Computed values

1. Ti2NbSn (space group No. 225): PET-OMat-S (machine-learned potential) speed of sound (longitudinal, polycrystalline) 5.105 km s⁻¹, isotropic aggregate V_S 2.379 km s⁻¹, Debye temperature from elastic constants 304.3 K
2. Zr3MnO (space group No. 221): PET-OMat-S (machine-learned potential) speed of sound (longitudinal, polycrystalline) 5.546 km s⁻¹, isotropic aggregate V_S 2.863 km s⁻¹, Debye temperature from elastic constants 363.4 K
3. Al4PAsSb2 (space group No. 38): LDA speed of sound (longitudinal, polycrystalline) 5.516 km s⁻¹, isotropic aggregate V_S 3.137 km s⁻¹, Debye temperature from elastic constants 357.2 K
4. Mg6Ga3Si2Ge (space group No. 5): PBEsol speed of sound (longitudinal, polycrystalline) 5.253 km s⁻¹, isotropic aggregate V_S 2.823 km s⁻¹, Debye temperature from elastic constants 350.3 K
5. B3N2P (space group No. 21): PBEsol speed of sound (longitudinal, polycrystalline) 13.48 km s⁻¹, isotropic aggregate V_S 8.671 km s⁻¹, Debye temperature from elastic constants 1437 K
6. ordered Sc2Se1.75S1.25 (space group No. 5): r2SCAN speed of sound (longitudinal, polycrystalline) 5.228 km s⁻¹, isotropic aggregate V_S 3.123 km s⁻¹, Debye temperature from elastic constants 361.9 K
7. W6IrNi (space group Pm-3): MACE-MPA-0 (machine-learned potential) speed of sound (longitudinal, polycrystalline) 5.066 km s⁻¹, isotropic aggregate V_S 2.478 km s⁻¹, Debye temperature from elastic constants 335.4 K
8. Ba2ZnSbO6 (space group No. 225): SevenNet-0 (machine-learned potential) speed of sound (longitudinal, polycrystalline) 4.692 km s⁻¹, isotropic aggregate V_S 2.177 km s⁻¹, Debye temperature from elastic constants 301.1 K
9. Cr3Si-type Mo3Pt: PET-OMAD-S (machine-learned potential) speed of sound (longitudinal, polycrystalline) 5.503 km s⁻¹, isotropic aggregate V_S 2.725 km s⁻¹, Debye temperature from elastic constants 367.6 K
10. TiNb2CoIr2Al6 (space group No. 65): PBEsol speed of sound (longitudinal, polycrystalline) 6.138 km s⁻¹, isotropic aggregate V_S 3.470 km s⁻¹, Debye temperature from elastic constants 472.0 K
11. rock-salt SnAs, at 3 GPa: PET-OMAD-S (machine-learned potential) speed of sound (longitudinal, polycrystalline) 4.165 km s⁻¹, isotropic aggregate V_S 2.097 km s⁻¹, Debye temperature from elastic constants 248.5 K [lab value: SnAs (Fm-3m) at ambient pressure: Debye temperature 235 K (calorimetric)]
12. ZrRuTe (space group No. 216): PET-MAD-S 1.6 (machine-learned potential) speed of sound (longitudinal, polycrystalline) 4.966 km s⁻¹, isotropic aggregate V_S 2.453 km s⁻¹, Debye temperature from elastic constants 298.0 K
13. MgCd2ZnS4 (space group No. 111): PBEsol speed of sound (longitudinal, polycrystalline) 4.781 km s⁻¹, isotropic aggregate V_S 2.270 km s⁻¹, Debye temperature from elastic constants 268.4 K
14. Ca2La2Ir3RuSn4 (space group No. 42): PBEsol speed of sound (longitudinal, polycrystalline) 3.698 km s⁻¹, isotropic aggregate V_S 1.959 km s⁻¹, Debye temperature from elastic constants 227.7 K
15. Mg4Co3PtSb4 (space group No. 215): PBEsol speed of sound (longitudinal, polycrystalline) 4.741 km s⁻¹, isotropic aggregate V_S 2.530 km s⁻¹, Debye temperature from elastic constants 318.1 K
16. Ir6Zn3ZrAl2 (space group Immm): PBEsol speed of sound (longitudinal, polycrystalline) 5.079 km s⁻¹, isotropic aggregate V_S 2.701 km s⁻¹, Debye temperature from elastic constants 372.6 K
17. MgZrIrRh (space group No. 216): SevenNet-l3i5 (machine-learned potential) speed of sound (longitudinal, polycrystalline) 4.548 km s⁻¹, isotropic aggregate V_S 1.911 km s⁻¹, Debye temperature from elastic constants 252.0 K
18. Ba4Se2STe (space group Pmmm): PBEsol speed of sound (longitudinal, polycrystalline) 3.691 km s⁻¹, isotropic aggregate V_S 2.094 km s⁻¹, Debye temperature from elastic constants 210.1 K
19. BaIn2O4 (space group No. 227): MACE-MPA-0 (machine-learned potential) speed of sound (longitudinal, polycrystalline) 4.732 km s⁻¹, isotropic aggregate V_S 2.095 km s⁻¹, Debye temperature from elastic constants 274.0 K
20. Ba3AlO (space group Pm-3m): SevenNet-0 (machine-learned potential) speed of sound (longitudinal, polycrystalline) 3.537 km s⁻¹, isotropic aggregate V_S 1.789 km s⁻¹, Debye temperature from elastic constants 184.0 K
21. Ba4O3 (space group No. 215): PET-OMat-S+D3(BJ) (machine-learned potential) speed of sound (longitudinal, polycrystalline) 3.212 km s⁻¹, isotropic aggregate V_S 1.590 km s⁻¹, Debye temperature from elastic constants 167.6 K
22. Ba2AgAs (space group No. 225): PBEsol speed of sound (longitudinal, polycrystalline) 3.291 km s⁻¹, isotropic aggregate V_S 1.911 km s⁻¹, Debye temperature from elastic constants 200.9 K
23. Rh7Ga (space group No. 225): PET-OMat-S (machine-learned potential) speed of sound (longitudinal, polycrystalline) 5.752 km s⁻¹, isotropic aggregate V_S 3.191 km s⁻¹, Debye temperature from elastic constants 438.5 K
24. Sn4PbGeSi2 (space group No. 82): PBEsol speed of sound (longitudinal, polycrystalline) 3.940 km s⁻¹, isotropic aggregate V_S 2.231 km s⁻¹, Debye temperature from elastic constants 238.3 K
25. Rb2ZnCdOSe2 (space group No. 8): PBEsol speed of sound (longitudinal, polycrystalline) 3.152 km s⁻¹, isotropic aggregate V_S 1.792 km s⁻¹, Debye temperature from elastic constants 202.9 K
26. Ag2In2SeS3 (space group No. 6): PBEsol speed of sound (longitudinal, polycrystalline) 3.757 km s⁻¹, isotropic aggregate V_S 1.599 km s⁻¹, Debye temperature from elastic constants 184.3 K
27. MgHf3As4 (space group No. 221): MACE-MPA-0 (machine-learned potential) speed of sound (longitudinal, polycrystalline) 4.638 km s⁻¹, isotropic aggregate V_S 2.655 km s⁻¹, Debye temperature from elastic constants 324.1 K
28. Sc6AlGaN2 (space group No. 225): PBEsol speed of sound (longitudinal, polycrystalline) 7.816 km s⁻¹, isotropic aggregate V_S 4.845 km s⁻¹, Debye temperature from elastic constants 624.6 K
29. Rh2CuGa (space group Fm-3m): PET-OMAD-S (machine-learned potential) speed of sound (longitudinal, polycrystalline) 5.279 km s⁻¹, isotropic aggregate V_S 2.685 km s⁻¹, Debye temperature from elastic constants 382.1 K
30. ordered GaAs0.5P0.5 (space group No. 8): r2SCAN speed of sound (longitudinal, polycrystalline) 5.589 km s⁻¹, isotropic aggregate V_S 3.290 km s⁻¹, Debye temperature from elastic constants 390.7 K
31. Ca3YLu2Rh6 (space group Cmmm): PBEsol speed of sound (longitudinal, polycrystalline) 4.203 km s⁻¹, isotropic aggregate V_S 2.218 km s⁻¹, Debye temperature from elastic constants 277.5 K
32. Hf3ZrCN3 (space group Pm-3m): PET-OMat-S (machine-learned potential) speed of sound (longitudinal, polycrystalline) 6.219 km s⁻¹, isotropic aggregate V_S 3.639 km s⁻¹, Debye temperature from elastic constants 524.7 K